Computed values

Cs2NpI6 (cesium neptunium iodide) [Fm-3m, #225] / MACE-MPA-0+D3(BJ) (machine-learned potential) / lowest optical phonon at the zone centre (negative if imaginary) 23.69 cm⁻¹
intermetallic CaMgCd2Al2 [P-3m1, #164], lattice parameters set to CaMgZn2Al2 values / hybrid DFT (HSE06) / theoretical band gap 0.00 eV
Na2ZnSnTe4 [I-4] / DFT-PBEsol (remark: doubtful: it relaxed to a cell whose proportions differ from the given one's by over 8%) / volume 34.7 Å³ per atom
HgMgSeTe [Pmn21] / hybrid DFT (HSE06) / volume 30.7 Å³ per atom
KTlI2 (potassium thallium iodide) [R-3m, #166] / DFT (LDA) / formation energy -1.28 eV per atom
Rb3ClBr2 [P-3m1, #164] / DFT (LDA) / volume 35.6 Å³ per atom
Cu3Au-type VPt3 / DFT (r2SCAN) / lattice constant a 3.898 Å / density 17.84 g/cm³ / mean distance to the nearest neighbour 2.756 Å; vs measured: a = 3.87 Å (diffraction)
Zr2TiPt4Si4 (zirconium titanium platinum silicide) [Immm, #71], uniaxially strained by -1.2% along [010] / hybrid DFT (HSE06) / theoretical band gap 0.00 eV
Ga6PAs5 [C2, #5], +3% [100] uniaxial strain, lateral dimensions fixed / DFT-PBEsol / hole mass (harmonic mean over directions) 0.080 m_e / energy relative to the unstrained cell 7.725 meV/atom / uniaxial stress, positive in tension 3.627 GPa
intermetallic Pd4CuIn [F-43m, #216] / DFT-PBEsol / volume 16.1 Å³ per atom
Ru2PtGa3 [P4/mmm] / DFT (LDA) / density of states within about 0.2 eV of the Fermi level 0.485 states/eV per atom
NbMo2S3Se3 [P3m1, #156], uniaxially strained by -1% along [1-100] / HSE06+D3(BJ) / density of states within about 0.2 eV of the Fermi level 0.208 states/eV per atom
UCuP2 (uranium copper phosphide) [I4/mmm, #139], biaxially strained by +3% in the (001) plane / DFT (r2SCAN) / density of states within about 0.2 eV of the Fermi level 0.649 states/eV per atom / spin polarisation near the Fermi level 61.22 % / largest spin moment on one atom 1.869 μB
ZnAl4P4S [R3m, #160] / DFT-PBEsol / lowest optical phonon at the zone centre (negative if imaginary) 60.09 cm⁻¹ / mean electronic relative permittivity 7.872 / long-wavelength refractive index (mean over directions) 2.806 / birefringence (extraordinary less ordinary index) 0.007
intermetallic Fe5RuPd4 [Cmmm, #65], biaxially strained by -3% in the (100) plane / DFT-PBEsol / lattice constant a 3.894 Å / lattice constant b 18.20 Å / lattice constant c 3.557 Å / density 10.62 g/cm³ / mean distance to the nearest neighbour 2.531 Å / shortest distance from Fe to its first shell of neighbours 2.498 Å
intermetallic Hf3Co2Ga3 [P-62m, #189] / DFT (r2SCAN) / volume 16.1 Å³ per atom
V2ZrS4Te2 [P-3m1, #164], lattice parameters set to Hf2ZrS4Te2 values / N12-SX / magnetic moment 0.26 μB per atom
V2MnPd9 [P4/mmm], on the lattice of Nb2MnPd9 / DFT (LDA) / density of states within about 0.4 eV of the Fermi level 0.986 states/eV per atom / spin polarisation near the Fermi level 40.52 % / largest spin moment on one atom 3.885 μB
Ca2RhZnO6 (calcium rhodium zinc oxide) [C2/m, #12] / DFT (LDA) / magnetic moment 0.20 μB per atom
Sr2SnF8 (strontium tin fluoride) [C2/m, #12] / PET-MAD-S 1.6+D3(BJ) (machine-learned potential) / bulk modulus 61 GPa
C5H16N2O10P2 [P-1], at 2 GPa / DD-PBE0 / theoretical smallest direct gap 7.457 eV
MnCr2SnO6 [R3] / DFT (r2SCAN) / electron effective mass 1.54 electron masses
TiSe2 (titanium(IV) selenide) [R3m, #160], at 0.5 gigapascals / DFT (r2SCAN) / theoretical band gap 0.00 eV; vs measured: TiSe2 (1T, normal (undistorted) phase, P-3m1) at ambient pressure: band gap = 0.08 eV (single crystal, ARPES)
KLaHf2O6 (potassium lanthanum hafnium oxide) [P4/mmm, #123] / DFT (r2SCAN) / volume 13.7 Å³ per atom